DFT results

r2SCAN run on LaZr3N5 (#63) finished: volume = 13.5 Å³ per atom
r²SCAN+rVV10 run on rhenium ditelluride (#2) finished: volume = 26.1 Å³ per atom
r²SCAN+rVV10 run on Li2PbTeO6 (#146) finished: volume = 11.5 Å³ per atom
r2SCAN run on ScTi6C3O6 (#162) finished: volume = 10.9 Å³ per atom
r2SCAN run on Ta7B2C6 (P63/mmc) finished: volume = 10.7 Å³ per atom
r2SCAN run on NaAgTa2O6 (#12) finished: volume = 14.3 Å³ per atom
r2SCAN run on La4Ni3Pt (#25) finished: volume = 23.4 Å³ per atom
r2SCAN run on zinc selenite (#61) finished: volume = 13.5 Å³ per atom [experiment: volume = 13.40 Å³/atom (diffraction)]
HSE06 run on Ca3Al3Ge2TaO14 (#150) finished: volume = 12.3 Å³ per atom
r²SCAN+D4 run on TeO2F2 (#14) finished: volume = 12.5 Å³ per atom
r2SCAN run on Bi2CuO4 (P4/ncc) finished: volume = 15.1 Å³ per atom [experiment: volume = 14.96 Å³/atom (75 K, diffraction)]
r2SCAN run on BiCuSc2Mo6O24 (#4) finished: volume = 16.5 Å³ per atom